Computed values

PBEsol run on MnP-type palladium monosilicide [Pnma] finished: volume = 14.6 Å³/atom; vs observed: volume 14.65 Å³/atom (diffraction)
PET-OMat-S (machine-learned potential) run on Co2NiPtGe2Si2 [P4mm], 2/2 superlattice finished: volume = 13.1 Å³/atom
rSCAN run on Ti2NbVSi3Pd [Pmm2], 1/1 superlattice finished: density of states within about 0.4 eV of the Fermi level = 0.628 states/eV per atom
HSE06@PBE run on InGaSSe, sheet, two layers, turned 180°, Se over S finished: theoretical smallest direct gap = 1.960 eV
AM05 run on ZnCdSeTe [Pmm2], 1/1 superlattice finished: mean electron mass = 0.07 m_e
PBE+D3(BJ) run on PtSeTe [P3m1] finished: lattice constant a = 3.923 Å, lattice constant c = 4.900 Å, density = 10.21 g/cm³, mean distance to the nearest neighbour = 2.610 Å, mean distance from Se to its 3 nearest neighbours = 2.587 Å
LDA (VWN) run on MoVTeSSe2 [P3m1], 1/1 superlattice finished: net moment = 0.10 μB/atom
PBE+D3(BJ) run on In2GaSe4, ultrathin sheet, parallel-stacked bilayer, Se on top of Se finished: theoretical band gap = 0.00 eV
r²SCAN+rVV10 run on YAuZn [I4mm] (remark: doubtful) finished: density of states within about 0.4 eV of the Fermi level = 0.424 states/eV per atom
SevenNet-l3i5 (machine-learned potential) run on TiRuPtCu [Pmmm] (remark: doubtful: it relaxed to a cell whose proportions differ from the given one's by over 8%) finished: volume = 14.3 Å³/atom
LDA run on Li2SrTaNbO7 [I4mm], 1/1 superlattice finished: mean electron mass = 0.41 m_e
PBE0 run on Zn4Se2TeS [Pm], 1/1 superlattice finished: theoretical band gap = 2.58 eV
AM05 run on Hf4CN [I-4m2] finished: density of states within about 0.4 eV of the Fermi level = 0.445 states/eV per atom
PBEsol run on MgZnO2 [P-4m2], 3 + 3 superlattice finished: density = 4.252 g/cm³, mean distance to the nearest neighbour = 1.974 Å, lattice constant a = 3.236 Å, lattice constant c = 13.61 Å, mean distance from Zn to its 4 nearest neighbours = 1.974 Å, mean distance from Mg to its 4 nearest neighbours = 1.978 Å
PBEsol run on calcium diantimonide [Cmcm] finished: density = 5.777 g/cm³, mean distance to the nearest neighbour = 3.104 Å, lattice constant a = 4.598 Å, lattice constant b = 16.71 Å, lattice constant c = 4.245 Å, mean distance from Sb to its 12 nearest neighbours = 3.433 Å
r2SCAN run on Ga4N2AsP [Pm], 1 + 1 superlattice finished: theoretical band gap = 0.00 eV